DFT results

W3Re in Immm, +1.6% uniaxial strain along [010]; r²SCAN; average volume per atom 15.8 Å³/atom
Ag2I3 in R-3c, at 4.5 GPa; r²SCAN; average volume per atom 28.9 Å³/atom
SnCdZnO3 in Imm2; MACE-MPA-0 (machine-learned potential); softest optical mode frequency at q = 0 (negative if unstable) -58.52 cm⁻¹
Mo2SSe3 in P3m1, +2% biaxial strain in the (0001) plane; GFN1-xTB (tight binding) (remark: doubtful: it relaxed to a cell whose proportions differ from the given one's by over 8%); average volume per atom 20.3 Å³/atom
W2S3Se in P3m1; vdW-DF-C09 (remark: doubtful); density of states N(E) averaged over approximately E_F ± 0.2 eV 0.319 states/eV per atom
HfSnPtSe6 in P3m1, +2% uniaxial strain along [1-100]; SevenNet-0+D3(BJ) (machine-learned potential); elastic strain energy 1.873 meV/atom; uniaxial stress (tension positive) 1.288 GPa
arsenic trioxide, 2D slab; PBE+D3 (remark: doubtful: it includes the strain energy of another functional's geometry); formation energy -1.10 eV atom⁻¹
Cs2Pb2Cl3Br3 in Cm; HSE; computed E_g^dir 2.252 eV [measured: CsPbBr1.5Cl1.5 (alloy, Pnma): band gap 2.72 eV]
Ba2CaWS6 in I4/m, +2% biaxial strain in the (100) plane; GGA-PBEsol; c 10.46 Å; mass per unit volume 4.626 g cm⁻³; average nearest-neighbor distance 2.563 Å; shortest bond length from Ba to its first coordination sphere 3.149 Å; longest Ba–neighbour distance in the first coordination sphere 3.518 Å; relative change in the (100) interplanar spacing -2.011 %
SnGe3 in P-4m2, +2% biaxial strain in the (100) plane, other dimensions held; PET-OMAD-S (machine-learned potential); softest optical mode frequency at q = 0 (negative if unstable) 58.53 cm⁻¹
SbTaS4 in P-6m2; DFT-LDA; softest optical mode frequency at q = 0 (negative if unstable) 26.83 cm⁻¹
Al2ScN3 in P3m1, +1.5% uniaxial strain along [1-100]; PET-MAD-S 1.6 (machine-learned potential); elastic strain energy 1.834 meV/atom; uniaxial stress (tension positive) 3.413 GPa
BaTaAu4Al4 in P4mm; DFT-LDA; density of states N(E) averaged over approximately E_F ± 0.2 eV 0.529 states/eV per atom
InNbC2 in P63mc; GGA-PBEsol; hole eff. mass (directional harmonic avg.) 0.706 m_0
LaHfNO2 in Pmma; RPBE; hole eff. mass (directional harmonic avg.) 0.611 m_0
HfZrGeSiO8 in I-4; SevenNet-0+D3(BJ) (machine-learned potential); average volume per atom 10.2 Å³/atom